{"compound": "MgLa2HfO6", "space_group": "R-3", "system": "on the lattice of MgLa2GeO6", "method": "r2SCAN+D3(BJ)", "static dielectric constant": 26.4}
{"compound": "In2Ga2AlP5 (indium gallium aluminum phosphide)", "space_group": "R3m", "method": "GGA-PBEsol", "remark": "doubtful", "static dielectric constant": 13.0}
{"compound": "BaTl2S2Se2", "space_group": "Cccm", "method": "GGA-PBEsol", "remark": "doubtful", "static dielectric constant": 13.7}
{"compound": "AsCl3FRb", "space_group": "P1", "system": "-4.5% biaxial strain in the (001) plane, other dimensions held", "method": "GGA-PBEsol", "static dielectric constant": 7.7}
{"compound": "Al3InAs4 (aluminum indium arsenide)", "space_group": "P-43m", "system": "at 6 GPa", "method": "BLYP", "static dielectric constant": 12.0}
{"compound": "Na2CdSnO4 (sodium cadmium tin oxide)", "space_group": "I-4", "method": "GGA-PBEsol", "static dielectric constant": 7.1}
{"compound": "alpha-zinc pyrovanadate", "system": "+1% biaxial strain in the (001) plane", "measured": "unstrained Zn2V2O7 (C2/c): static permittivity = 9.67 (polycrystal, microwave dielectric measurement)", "method": "GGA-PBEsol", "static dielectric constant": 10.0}
{"compound": "CdMg2Se2Te", "space_group": "Cmc21", "system": "-3% uniaxial strain along [100], other dimensions held", "method": "r²SCAN", "static dielectric constant": 7.8}
{"compound": "rhombohedral Ba2BiO6Ta", "system": "at 20 GPa", "method": "r²SCAN", "remark": "doubtful: two programs disagree under PBEsol", "static dielectric constant": 36.3}
{"compound": "LaAgF4 (lanthanum silver fluoride)", "space_group": "P4/mmm", "method": "r²SCAN", "static dielectric constant": 9.5}
{"compound": "Mg2S4SeZn3", "space_group": "Imm2", "method": "GGA-PBEsol", "static dielectric constant": 8.3}
{"compound": "ZnS", "space_group": "P3m1", "measured": "ZnS (phase not stated): static permittivity = 8.37 (298 K, at 10 kHz)", "method": "GGA-PBEsol", "static dielectric constant": 9.0}